Simulation summary

Within TPSS, Zr2CoNi (space group Amm2) (uniaxially strained by -1% along [001]) is found to have a calculated band gap of 0.00 eV. Within PBEsol+D3(BJ), KLiZnO2 (space group C2/m) (uniaxially strained by +2.4% along [001]) is found to have a calculated band gap of 2.29 eV. Ca2OsBiO6 (space group R-3) (-3% biaxial strain in the (0001) plane) was studied in optB88-vdW, where its calculated band gap equals 0.00 eV. Within GW (G0W0@HSE06), alpha-copper gallium oxide ([1-100], [0001] shear strain component = +2.25%) is found to have a calculated band gap of 2.86 eV. In experiments on unstrained CuGaO2 (R-3m), the band gap is 2.55 eV (powder, optical absorption). HfV6Mn2 (space group C2/m) was studied in DFT-HSE06, where its calculated band gap equals 0.00 eV. AlGa3N4 (space group Amm2) (on the lattice of AlIn3N4) was studied in N12, where its calculated band gap equals 0.97 eV. As measured, AlGa3N4 (alloy, P63mc) has a band gap of 3.95 eV (film, 106 nm, 300 K, spectroscopic ellipsometry). Within HSE12, Ge3Bi2Te6 (space group R3m) (uniaxially strained by -0.75% along [11-20]) is found to have a calculated band gap of 0.00 eV. Experimentally, unstrained Ge3Bi2Te6 (R-3m) has a band gap of 0.24 eV (0 K, intrinsic conductivity against temperature). Within r2SCANh, LiH4PCO3 (space group P21/c) is found to have a calculated band gap of 7.37 eV. Within DFT-HSE06, AgZnIn2 (space group R-3m) (+2.4% isotropic strain within the (0001) plane) is found to have a calculated band gap of 0.00 eV. Within DFT-HSE06, ordered In0.2Al0.8As0.8Sb0.2 (space group I-4m2) (+0.8% isotropic strain within the (001) plane) is found to have a calculated band gap of 1.62 eV. Within DFT-r2SCAN, Hf3Co2V2Si5 (space group Pmm2) is found to have a calculated band gap of 0.00 eV. Within DFT-HSE06, MoPd5Te (space group P4/mmm) is found to have a calculated band gap of 0.00 eV. Within TASK, CuGa4AlTe8 (space group P-42m) is found to have a calculated band gap of 0.91 eV. Within r2SCAN+D3(BJ), Zr4Pd5In (space group P4/mmm) (+2% uniaxial strain along [110], other dimensions held) is found to have a calculated band gap of 0.00 eV. Hf2NbVN4 (space group P-1) (P-1 ordering, 80% unlike pairs) was studied in DFT-HSE06, where its calculated band gap equals 0.00 eV. Within DFT-PBEsol, FeIr2Al4 (space group I4/mmm) is found to have a calculated band gap of 0.00 eV. LiAlSnPbO6 (space group R3) was studied in DFT-r2SCAN, where its calculated band gap equals 1.74 eV. ZnSc2GeN4 (space group I-42m) (at the lattice parameters of ZnGa2GeN4) was studied in DFT-PBEsol, where its calculated band gap equals 2.57 eV. Cd2Ga2O5 (space group R3m) (at the lattice parameters of Cd2In2O5) was studied in DFT-HSE06, where its calculated band gap equals 1.20 eV. Pb2MoO5 (space group I4mm) was studied in DFT-HSE06, where its calculated band gap equals 3.38 eV. In experiments on Pb2MoO5 (C2/m), the band gap is 4.25 eV (single crystal, optical absorption edge). Within HSE03, tungsten diboride (WB2) (space group R-3m) is found to have a calculated band gap of 0.00 eV. In experiments on WB2 (P63/mmc), the band gap is 0 eV (metallic, no gap). Within DFT-HSE06, Sc2TiCu (space group P4/mmm) is found to have a calculated band gap of 0.00 eV. ordered HfS1.5Se0.5 (space group Pm) was studied in revTPSS, where its calculated band gap equals 0.83 eV. Within DFT-r2SCAN, Ba2Cu6In (space group P-3m1) (on the lattice of Ba2Ag6In) is found to have a calculated band gap of 0.00 eV.